Compound	Symmetry	System	measured	Theory	Remark	Result
InAlN2	#156	-	Al0.5In0.5N (alloy, wurtzite, P63mc): optical gap 2.56 eV (film, sputtered on sapphire, degenerate n-type 10^20-10^21 cm-3, Burstein-Moss shifted)	PBE	-	computed smallest direct gap 0.875 eV
InAlAs2	#123	-	-	LDA	-	energy of formation -0.1 eV per atom
Ga4N3P	#215	-	-	r2SCAN	-	density 5.465 g/cm³; mean distance to the nearest neighbour 2.034 Å; lattice constant a 4.746 Å; mean distance from the Ga site to its 4 nearest neighbours 2.059 Å
AlBN2	Cm	-	-	LDA	doubtful: it includes the strain energy of another functional's geometry	energy of formation -0.6 eV per atom
K2Cr2Sb2O7	#12	-	-	PBE+U	-	largest spin moment on one atom 2.810 μB
TaMo	#65	-	-	SevenNet-0 (machine-learned potential)	-	volume 17 Å³ per atom
4H-germanium	-	-	Ge (Fd-3m): volume 22.64 Å³/atom (298 K, diffraction)	LDA	-	volume 22 Å³ per atom
Sr2TiPbO6	#225	-	-	PBE	-	volume 14 Å³ per atom
CuPt	#187	-	-	WC	-	resistivity times mean free path, ρλ (in the basal plane) 6.784 10⁻¹⁶ Ω m²; resistivity times mean free path, ρλ (along c) 12.69 10⁻¹⁶ Ω m²
Lu4ScGaAl2O12	R3	+1.2% uniaxial strain along [1-100]	-	PBEsol	-	mean transverse strain -0.404 %
Y2AlAs3	P-6m2	-	-	PET-MAD-S 1.6 (machine-learned potential)	-	energy of formation -1.1 eV per atom
defect chalcopyrite manganese thiogallate	-	antiferromagnetic order between adjacent (101) planes	-	PBEsol	-	net moment 0.0 μB per atom
PbNiCl4	#12	-4.5% isotropic strain within the (100) plane	-	PBE	-	net moment 0.3 μB per atom
Ru2CoSn	#123	-	-	PBEsol	-	density 11.07 g/cm³; mean distance to the nearest neighbour 2.614 Å
In5AlN6	#115	-	-	LDA	-	computed band gap 0.2 eV
La5Ni6Cd11	#65	-	-	PBE	-	energy of formation -0.3 eV per atom